Calculated properties

Compound & Space group & Case & experiment & Functional & Remark & Average volume per atom [Å³/atom] \\
\hline
tetra-auricupride (CuAu) & - & -2% uniaxial strain along [100] & unstrained CuAu (P4/mmm): volume 14.39 Å³/atom (diffraction) & DFT (r2SCAN) & - & 14.5 \\
NiTi$_{2}$H$_{2}$ & I4/mmm, No. 139 & - & - & rev-vdW-DF2 & - & 9.6 \\
Ta$_{2}$SiGe & Cmmm, No. 65 & - & - & PET-OMat-S (machine-learned potential) & - & 16.5 \\
Ga$_{2}$In$_{2}$NAs$_{3}$ & Cm, No. 8 & - & - & DFT (PBEsol) & - & 21.7 \\
Ga$_{2}$CuLiSe$_{4}$ & I$\bar{4}$2m, No. 121 & - & - & DFT-LDA & - & 21.4 \\
Al$_{2}$Na$_{6}$As$_{3}$P & Cm, No. 8 & - & - & DFT (r2SCAN) & - & 23.6 \\
Zr6MnIn2 & P-62m & - & - & DFT (PBEsol) & - & 20.8 \\
La2N & P-3m1 & - & - & DFT (PBEsol) & - & 25.2 \\
Bi$_{3}$AsO$_{4}$F$_{4}$ & P1, No. 1 & - & - & r2SCAN+D3(BJ) & - & 16.9 \\
aluminum thiophosphate & P222, No. 16 & - & volume 23.99 Å³/atom (diffraction) & PET-OMAD-S+D3(BJ) (machine-learned potential) & doubtful: it relaxed to a cell whose proportions differ from the given one's by over 8% & 22.8 \\
PtMo$_{4}$ & R$\bar{3}$m, No. 166 & - & - & DFT (r2SCAN) & - & 15.6 \\
AlGaP$_{2}$ & P2$_{1}$/m, No. 11 & - & - & DFT-LDA & - & 20.1 \\
TiNb2Mo2N5 & P3m1 & - & - & DFT (PBEsol) & - & 10.1 \\
lanthanum(III) bromide & Cmcm, No. 63 & - & LaBr3 (P63/m): volume 30.98 Å³/atom (diffraction) & HSE06+D3(BJ) & - & 29.4 \\
Au$_{2}$Cs$_{4}$PAs & Amm2, No. 38 & - & - & MS1 & - & 37.4 \\
NbBSe & R$\bar{3}$m, No. 166 & +1.5% uniaxial strain along [1-100] & - & HSE06+D3(BJ) & - & 14.2 \\
Cu$_{3}$In$_{2}$YO$_{6}$ & C2/m, No. 12 & - & - & DFT (PBEsol) & - & 14.1 \\
MnVRb$_{2}$F$_{6}$ & Fm$\bar{3}$m, No. 225 & - & - & MACE-MPA-0 (machine-learned potential) & - & 15.9 \\
BiAsTe & C2/m, No. 12 & at 1 GPa & - & r2SCAN+D4 & - & 30.9 \\
Y3Au2Ag & P4/mmm & - & - & hybrid DFT (HSE06) & - & 23.6 \\
Y$_{2}$C$_{3}$N$_{6}$ & C2/m, No. 12 & - & - & LC-ωPBE & - & 12.6 \\
Hf3ZrO8 & C2/m & - & - & DFT (r2SCAN) & - & 12.6 \\
CsCdP & P-6m2 & - & - & hybrid DFT (HSE06) & - & 33.0 \\
NiCo$_{2}$Si$_{3}$P$_{6}$ & C2, No. 5 & -1.2% biaxial strain in the (010) plane & - & DFT (r2SCAN) & - & 16.4 \\
SnAu$_{4}$La & P6/mmm, No. 191 & - & - & HSEsol & - & 21.5 \\
WSi$_{2}$C$_{3}$ & P3m1, No. 156 & - & - & DFT (r2SCAN) & - & 11.2 \\
AgF2H & P63/mmc & - & - & MACE-MPA-0 (machine-learned potential) & - & 15.2 \\
CoZnSn2O6 & R3 & - & - & hybrid DFT (HSE06) & - & 11.4 \\
V$_{2}$W$_{5}$Nb & I4/mmm, No. 139 & - & - & hybrid DFT (HSE06) & - & 15.3 \\
InGa2NSb2 & Cm & - & - & DFT (r2SCAN) & - & 23.4 \\
GaAlLi$_{2}$I$_{8}$ & C2, No. 5 & +1.5% uniaxial strain along [001] & - & DFT (r2SCAN) & - & 41.6 \\
Rh$_{2}$Ba$_{2}$Si$_{3}$Ge$_{3}$ & C2, No. 5 & - & - & MACE-MPA-0 (machine-learned potential) & - & 20.9 \\